| Crystal | Space group | System | Theory | Remark | Result | measured |
|---|---|---|---|---|---|---|
| beta-AgAlO₂ | - | +4.5% axial strain in the [001] direction | DFT-r2SCAN | - | lattice parameter a 5.331 angstrom; b-axis lattice constant 6.822 angstrom; c lattice constant 5.662 angstrom; calculated density 5.382 g/cm3; average nearest-neighbor distance 1.916 angstrom; minimum first-shell coordination distance d_min of O 1.764 angstrom | AgAlO2 (Pna21): a = 5.431, b = 6.98, c = 5.375 Å (diffraction, on the paper's own axes) |
| In₆WO₁₂ | #148 | - | OFR2 | - | calculated bandgap 2.10 eV | - |
| TaAu₄ | #87 | - | PET-OMat-S (machine-learned potential) | - | bulk modulus 159 GPa | - |
| TiAlC | #129 | - | LAK | doubtful: it includes the strain energy of another functional's geometry | formation enthalpy -0.50 eV atom⁻¹ | - |
| Cs₂GeP₂ | #72 | -3.6% isotropic strain within the (100) plane | PBEsol+D3 | - | strain-induced change in total energy 15.54 meV per atom; average in-plane stress (σxx + σyy)/2 (tensile > 0) -2.220 GPa | - |
| Mg₂SSe | #122 | - | PET-OMAD-S (machine-learned potential) | without LO-TO splitting | highest optical phonon frequency at Γ 328 cm-1 | - |
| SrZrSi₂O₇ | #5 | +2% isotropic strain within the (001) plane | HSEsol | - | calculated direct band gap 6.195 eV | - |
| Pb₃MgSe₂Te₂ | #160 | - | DFT-HSE06 | - | formation enthalpy -0.66 eV atom⁻¹ | - |
| Zr₂SSe₃ | #2 | - | r²SCAN+rVV10 | - | lowest zone-centre optic mode frequency (negative when imaginary) 59.63 cm-1 | - |
| BaGa₄ | #139 | - | vdW-DF | - | formation enthalpy -0.50 eV atom⁻¹ | - |
| CsLuGaF7 | Amm2 | - | DFT-PBEsol | - | volume per atom 15.0 Å^3/atom | - |
| Ba2MgS3 | P-3m1 | - | DFT-HSE06 | - | volume per atom 27.2 Å^3/atom | - |
| Zr3N2 | R-3m | - | DFT-PBEsol | - | lowest zone-centre optic mode frequency (negative when imaginary) 94.10 cm-1 | - |
| Cd5OTe4 | I-4m2 | - | r²SCAN+D3(BJ) | - | volume per atom 29.5 Å^3/atom | - |
| BaSrCuAs₂ | #36 | - | DFT-PBEsol | without LO-TO splitting | highest optical phonon frequency at Γ 201 cm-1 | - |
| RhIn2 | I4/mcm | - | DFT-PBEsol | - | stiffness matrix element C33 155.6 GPa; stiffness matrix element C44 48.42 GPa; highest phonon frequency at q = 0 for the cell used in the calculation 229.7 cm-1; Poisson's ratio (Voigt–Reuss–Hill average) 0.303; vL (polycrystal) 3.984 km/s; vt (polycrystal) 2.118 km/s | - |